{"formula": "ZrFeNi₃Pd", "sg": "R3m", "xc": "EAM (force field)", "elastic Debye temperature θ_D [K]": 378.6}
{"formula": "zinc carbodiimide", "sg": "I4̄2d", "xc": "DFT-r2SCAN", "mean atomic volume [Å3/atom]": 13.1, "measured": "volume 13.16 Å³/atom (293 K, diffraction)"}
{"formula": "FeRh₂S₄", "sg": "I4₁/amd", "xc": "DFT-HSE06", "N(E) within ~0.4 eV of E_F [states/eV per atom]": 0.498}
{"formula": "triiron silicide (0001)", "sg": "P6₃/mmc", "case": "4.1 Å slab", "xc": "HSEsol", "magnetic moment [μ_B/atom]": 2.13}
{"formula": "HfBiTe", "sg": "R-3m", "case": "sheet, 3 layers", "xc": "mBEEF", "remark": "doubtful", "work function φ [eV]": 4.87}
{"formula": "sodium hexafluorozirconate(IV)", "sg": "P3̄1m", "case": "neutral Ar interstitial, 27 atoms per supercell", "xc": "DFT-HSE06", "calculated largest spacing between adjacent energy levels near the Fermi level [eV]": 8.754, "calculated gap between the highest occupied and lowest unoccupied levels [eV]": 8.754}
{"formula": "SnS2", "sg": "R-3m", "case": "sheet, 3 layers", "xc": "HSE12s", "calculated minimum vertical band gap [eV]": 2.676, "measured": "bulk SnS2 (CdI2 type, P-3m1): smallest direct gap 2.88 eV (single crystal, forbidden direct transitions, optical absorption)"}
{"formula": "Sr₃GeO₅", "sg": "P4̄3m", "case": "neutral missing Sr atom, 36 atoms per supercell", "xc": "Hartree-Fock", "total magnetic moment per cell [μ_B]": 2, "maximum local spin moment [μ_B]": 0.968}
{"formula": "Ti₄CuBi₂", "sg": "I4/mcm", "xc": "DFT-PBEsol", "incompressibility [GPa]": 93}
{"formula": "La₂Pd₄GeAs₃", "sg": "C222", "case": "P-on-As substitution (5-fold site), 1 out of 9", "xc": "SG4", "remark": "doubtful: it includes the strain energy of another functional's geometry", "ΔE_sub [eV]": -0.27}
{"formula": "Hf4TiMoSi4", "sg": "P4/m", "xc": "DFT-r2SCAN", "calculated VBM–CBM gap [eV]": 0.00}
{"formula": "AlB2-type scandium diboride (101̄1)", "case": "8.5 Å slab", "xc": "DFT-r2SCAN", "N(E) within ~0.2 eV of E_F [states/eV per atom]": 0.279}
{"formula": "Cu2Sb-type manganese aluminum germanide", "case": "Ni-on-Ge substitution, Ni doping level: 25%", "xc": "DFT-HSE06", "N(E) within ~0.4 eV of E_F [states/eV per atom]": 0.316, "spin polarisation near the Fermi level [%]": -18.92, "total magnetic moment per cell [μ_B]": 14.2, "maximum local spin moment [μ_B]": 3.526}
{"formula": "delafossite YCuO₂", "sg": "R3̄m", "case": "Co-on-Cu substitution, 1 out of 7", "xc": "DFT-HSE06", "remark": "doubtful: it includes the strain energy of another functional's geometry", "ΔE_sub [eV]": -0.36}
{"formula": "CrPt₄", "sg": "C2/m", "case": "neutral missing Cr atom, 30 atoms per supercell", "xc": "DFT-r2SCAN", "N(E) within ~0.4 eV of E_F [states/eV per atom]": 1.152, "spin polarisation near the Fermi level [%]": 4.89, "total magnetic moment per cell [μ_B]": 3.503, "maximum local spin moment [μ_B]": 3.220}
{"formula": "Au4Al", "sg": "Cmmm", "case": "(010) surface, 14.6 Å film", "xc": "DFT-HSE06", "N(E) within ~0.2 eV of E_F [states/eV per atom]": 0.308}